Simulation summary

At the PET-OMAD-S (machine-learned potential) level, monoclinic PbSi₆CGe₆ (Cm, #8) shows a cell volume per atom of 20.2 A^3/atom.
At the SOGGA11 level, trigonal Ti₃SbO₂ (P-3m1, #164) shows a cell volume per atom of 13.2 A^3/atom.
At the PBEsol level, TiW2 (Fd-3m) shows a cell volume per atom of 16.9 A^3/atom.
At the r2SCAN level, Cs4HgP2 (R-3m) shows a cell volume per atom of 45.4 A^3/atom.
At the BLYP+D3 level, Zn4SnSiO8 (P3m1) shows a cell volume per atom of 12.0 A^3/atom.
According to r2SCAN+D3(BJ), Hf3ZrS5Te3 (P3m1) has a cell volume per atom of 25.3 A^3/atom.
According to PBEsol, monoclinic W₆Mo (C2/m, #12) has a cell volume per atom of 15.6 A^3/atom.
According to PBEsol, monoclinic InK₄BrCl₄ (Cm, #8) (-2.4% isotropic strain within the (001) plane) has a cell volume per atom of 30.3 A^3/atom.
At the r2SCAN level, orthorhombic IrFeLaSi₂ (F222, #22) (I-4m2 atomic arrangement) shows a cell volume per atom of 17.0 A^3/atom.
At the PET-OMat-S (machine-learned potential) level, AgZnBi (C2/m) (-1.2% biaxial strain in the (010) plane) shows a cell volume per atom of 22.9 A^3/atom.
According to CHGNet 0.3.0 (machine-learned potential), ErAgTe2 (P-421m) (at 4 GPa) (remark: doubtful: it relaxed to a cell whose proportions differ from the given one's by over 8%) has a cell volume per atom of 27.6 A^3/atom.
According to r2SCAN+D3(BJ), triclinic C₁₇H₂₂B₁₀ (P-1, #2) (at 1 gigapascals) has a cell volume per atom of 8.4 A^3/atom. Experiment gives C17H22B10 (P-1) at ambient pressure a volume of 9.63 Å³/atom (293 K, diffraction).
According to PBEsol, tetragonal ordered Ge₀.₂Si₀.₈ (I-4m2, #119) has a cell volume per atom of 20.5 A^3/atom.
According to rev-vdW-DF2, Hf4S5Te3 (P3m1) has a cell volume per atom of 25.1 A^3/atom.
According to r2SCAN+D3(BJ), rhombohedral TaS₂ (R-3m, #166) has a cell volume per atom of 19.7 A^3/atom. Experimentally, TaS2 (Fmm2) has a volume of 35.06 Å³/atom (diffraction).
At the PBEsol level, tetragonal Au₆GdSi₂ (P4/mmm, #123) shows a cell volume per atom of 17.6 A^3/atom.